First-principles data

According to HSE06+D3, HfNbN3 (R-3) has a ΔEf of -1.32 eV/atom.
According to HSE06, NbMnLaSrO₆ (Pc, No. 7) (remark: without scattering by spins) has an a-axis lattice thermal conductivity at 300 K (BTE, HSE06) of 2.77 W/m-K, a lattice thermal conductivity along the b axis at 300 K from the Boltzmann transport equation with HSE06 of 2.24 W/m-K, a HSE06 κph(300 K) along the crystallographic c axis from the Peierls–Boltzmann equation of 2.71 W/m-K, an average isotopically pure lattice thermal conductivity at 300 K (BTE, HSE06) of 2.60 W/m-K and a largest eigenvalue of the κl tensor at 300 K (HSE06 + BTE) of 2.87 W/m-K.
According to r²SCAN, Ir₂RhRu₂Mg (P4mm, No. 99) has a ρ of 13.89 g/cm^3, an energy above the lowest-energy combination of other phases of 137 meV/atom, an E_coh of 5.73 eV/atom and an electronic DOS g(EF) of 0.84 per eV per atom.
At the Eliashberg theory (on r2SCAN's linear response, with PBEsol's spin-orbit correction) level, TiHfN₂ (I4₁/amd, No. 141) (spin-orbit: if heavy) shows a superconducting transition temperature from isotropic Eliashberg theory of 15.0 K, a r2SCAN superconducting critical temperature from the anisotropic Eliashberg equations with any spin–orbit coupling (SOC) correction applied of 15.5 K, an electron-phonon coupling strength of 0.98, an α²F-weighted log-average phonon energy from r2SCAN, including any correction for SOC of 23.7 meV, a linear specific heat coefficient γel (r2SCAN, incl. any SOC correction) of 7.08 mJ/(mol K²) and a r2SCAN London penetration depth λL in the clean limit, including any SOC correction of 38 nm.
According to r²SCAN, CdAg₂GeS₄ (Pna2₁, No. 33) has a ΔEf of -0.45 eV/atom.
At the HSE06 level, GeSbTe₃ (R-3, No. 148) shows a magnetic moment of 0.00 μB/atom.
According to r²SCAN, CuBeSi3 (P3m1) has a magnetic moment of 0.00 μB/atom.
When NaBO2 (R-3c) is measured, the volume is 11.08 Å³/atom (diffraction). At the r²SCAN level, NaBO₂ (P6₃/m, No. 176) shows a mean atomic volume of 13.0 Å³ per atom.
At the LDA level, ZnTi₆Mg₂ (I4/mmm, No. 139) shows a ΔEf of -0.02 eV/atom.
According to r²SCAN, BaB₃C₁₂N₃H (P-6, No. 174) has a mean atomic volume of 9.9 Å³ per atom.
According to r²SCAN, Ir₂La₆O (P2₁/c, No. 14) has an incompressibility of 53 GPa.
At the r²SCAN level, the (111) surface of In3SnO6 (Ibca) shows a work function Φ of 4.06 eV.